RuGe2 [I4/mmm] by GGA-PBE -> magnetic moment per atom 0.09 μ_B/atom
TiTaMo2 [Fm-3m] by EAM (force field) -> lowest zone-center optical phonon frequency (negative if imaginary) 151.0 cm-1
rock-salt CaTe [Fm-3m], 8 GPa by GGA-PBEsol -> cell parameter a 5.999 angstrom, calculated density 5.160 g/cm^3, nearest-neighbor distance averaged over all atoms 2.999 angstrom, shortest bond length from Ca to its first coordination sphere 2.999 angstrom, maximum first-shell bond length around calcium 2.999 angstrom, ΔV/V -13.57 % [measured: CaTe (B1, Fm-3m) at ambient pressure: density = 4.33 g/cm³; CaTe (NaCl type, Fm-3m) at ambient pressure: a = 6.356 Å (298 K)]
PbAu3 [Pm-3m] by PET-OMAD-S (machine-learned potential) -> lowest zone-center optical phonon frequency (negative if imaginary) 43.44 cm-1
Al2InP2Sb [I-4m2] by GGA-PBEsol -> E_form -0.25 eV/atom
Ti2VCN2 [I4/mmm] by GGA-PBEsol -> density of states within about 0.2 eV of the Fermi energy 0.398 states/eV per atom, isotropic shear modulus μ (Hill approximation) 206.8 GPa, Young's modulus E in the Hill approximation 505.6 GPa, single-crystal elastic constant C11 598.2 GPa, single-crystal elastic constant C12 226.6 GPa, single-crystal elastic constant C13 124.5 GPa
SnCu2In [P-6m2], in the AgCu2Sn lattice by GGA-PBEsol -> density of states within about 0.2 eV of the Fermi energy 0.344 states/eV per atom, Fermi-surface average of vF 10.88 10⁵ m/s, directionally averaged bare plasma frequency 8.268 eV, unscreened plasma energy in the basal plane 8.646 eV, ħω_p,c 7.455 eV, orientation-averaged ρλ product 8.484 10⁻¹⁶ Ω m²
wurtzite AlN [P63mc] by GGA-PBEsol -> orientationally averaged effective hole mass (harmonic average) 0.656 m_e, isotropic shear modulus μ (Hill approximation) 120.3 GPa, Young's modulus E in the Hill approximation 301.0 GPa, single-crystal elastic constant C11 381.2 GPa, single-crystal elastic constant C12 136.6 GPa [measured: shear modulus = 131 GPa, Young's modulus = 310 GPa (hexagonal), C11 = 410 GPa (wurtzite, 300 K), C12 = 140 GPa]
fcc La, +2% (001) biaxial strain, out-of-plane dimension fixed by GGA-PBE -> (ρλ)_ab 8.380 10⁻¹⁶ Ω m², ρ0λ along c 8.409 10⁻¹⁶ Ω m², mean in-plane normal stress in the tension-positive convention 1.000 GPa
MgZnO2 [R-3m], -0.8% uniaxial strain along [1-100] by GGA-PBEsol -> isotropic shear modulus μ (Hill approximation) 85.74 GPa, Young's modulus E in the Hill approximation 221.2 GPa, total energy per atom referenced to zero strain 0.569 meV/atom, uniaxial stress (tension positive) -1.968 GPa, Voigt-Reuss-Hill Poisson ratio ν_VRH 0.290
TaVN2 [Imm2] by PET-OMat-S (machine-learned potential) -> E_form -1.21 eV/atom
Bi2Mg2Ca [P-3m1], 2 GPa by GW (G0W0 from PBEsol) -> computed direct gap Eg,dir 1.243 eV
Ta2ZrC3 [P-3m1] by DFT-LDA -> density of states within about 0.2 eV of the Fermi energy 0.292 states/eV per atom
GaLi [Fd-3m], -1% (001) biaxial strain by GGA-PBE (remark: doubtful) -> density of states within about 0.2 eV of the Fermi energy 0.154 states/eV per atom
zinc-blende AlP [F-43m], +2.4% (001) biaxial strain by GFN1-xTB (tight binding) -> total energy per atom referenced to zero strain 7.232 meV/atom, mean in-plane normal stress in the tension-positive convention 2.179 GPa
MoSb [P-6m2] by r²SCAN -> density of states within about 0.2 eV of the Fermi energy 0.430 states/eV per atom, Fermi-surface average of vF 5.607 10⁵ m/s, directionally averaged bare plasma frequency 4.332 eV, unscreened plasma energy in the basal plane 4.168 eV, ħω_p,c 4.644 eV, orientation-averaged ρλ product 15.41 10⁻¹⁶ Ω m²
half-Heusler AgMgSb by GGA-PBEsol (remark: without LO-TO splitting) -> highest Γ-point phonon frequency 180 cm-1
alpha′-InAg3 [Pm-3m], 5 GPa by DFT-LDA -> cell volume per atom 16.4 Å3/atom [measured: InAg3 (Pm-3m) at ambient pressure: volume = 17.79 Å³/atom (diffraction)]
CaMg2Sb2 [P-3m1], at 3 GPa by DFT-LDA -> effective mass of electrons 0.29 m_e
CuGeP2 [I-42d] by PET-OMAD-S (machine-learned potential) -> isotropic shear modulus μ (Hill approximation) 20.03 GPa, Young's modulus E in the Hill approximation 55.98 GPa, single-crystal elastic constant C11 103.7 GPa, single-crystal elastic constant C12 89.82 GPa, single-crystal elastic constant C13 79.83 GPa, single-crystal elastic constant C33 111.0 GPa
Ag2O [P-3m1], in the Ti2O lattice by r²SCAN -> (ρλ)_ab 9.559 10⁻¹⁶ Ω m², ρ0λ along c 9.113 10⁻¹⁶ Ω m²
NbWAl6 [Cmmm] by r²SCAN -> cell volume per atom 15.3 Å3/atom
rock-salt NaF, -1% strain applied along the [111] axis by PBE+D3 -> cell volume per atom 12.3 Å3/atom [measured: unstrained NaF (Fm-3m): volume = 12.44 Å³/atom (303 K, diffraction)]
CoB [Pnma] by GGA-PBEsol (remark: without LO-TO splitting) -> highest Γ-point phonon frequency 725 cm-1